Task: estimate the HSE06 result for ClCs₄I₄Tl (I4, No. 79).
Answer: lattice parameter a 11.83 Å, c 7.776 Å, mass density 3.901 g cm⁻³, mean nearest-neighbour (NN) spacing 3.455 Å, min. Tl–1NN distance 3.008 Å and longest Tl bond length in the first coordination shell 3.008 Å

Task: estimate the r2SCAN result for HfRu₂Si₂ (I4/mmm, No. 139).
Answer: electronic density of states near the Fermi level (within about 0.2 eV) 0.301 states/eV per atom

Q: What does WC give for Cd₂HgSe₄Zn (Cm, No. 8)?
A: The atomic volume is 27.5 Å³ per atom.

Q: What does r2SCAN give for Ca2V2O7 (P-1) (+2% biaxial strain in the (001) plane, other dimensions held)?
A: The mean nearest-neighbour (NN) spacing is 1.834 Å, the min. O–1NN distance is 1.662 Å and the longest O bond length in the first coordination shell is 1.861 Å.

Q: What does PBEsol+DMFT give for CHfMoN₂Zr (Cmcm, No. 63) (at 8 GPa)?
A: The largest screened d-shell local moment in the paramagnetic phase is 0.477 μ_B, the largest equal-time local magnetic moment of any d shell is 1.768 μ_B and the mass enhancement m*/m is 1.344.

Q: What does r2SCAN+D4 give for Al₂GaTe₃ (C2/m, No. 12)?
A: The ΔEf is -0.45 eV atom⁻¹.

Q: What does PBEsol give for O₆PbRuSc₂ (R3, No. 146) (under biaxial strain of -1% in the (0001) plane)?
A: The net magnetic moment μ is 0.20 μB per atom.

Task: estimate the r2SCAN result for In2GaAl2P5 (I-4m2).
Answer: lattice parameter a 3.980 Å, c 28.26 Å, mass density 3.769 g cm⁻³ and mean nearest-neighbour (NN) spacing 2.412 Å

In the lab, ZnCN2 (I-42d) shows a volume of 13.16 Å³/atom (293 K, diffraction).
Q: What does PBEsol+D3(BJ) give for zinc carbodiimide (R-3m, No. 166)?
A: The atomic volume is 10.3 Å³ per atom.

Q: What does r2SCAN give for Al₂GaP₃ (C222₁, No. 20)?
A: The bulk modulus B is 90 GPa.

Task: estimate the PBEsol result for K₂NiO₂S₂Sr₂ (I4/mmm, No. 139).
Answer: electronic density of states near the Fermi level (within about 0.2 eV) 0.399 states/eV per atom, spin polarization P close to the Fermi level -67.29 %, G_Hill 28.69 GPa, Hill Young's modulus EH 74.01 GPa, elastic stiffness c11 93.76 GPa and elastic stiffness c12 63.76 GPa

Experiment gives WSe2 (P63/mmc) a formation enthalpy of -185.3 kJ/mol (298 K).
Task: estimate the HSE06+D3(BJ) result for tungsten(IV) selenide (P6₃mc, No. 186) (remark: doubtful: it includes the strain energy of another functional's geometry).
Answer: ΔEf -0.61 eV atom⁻¹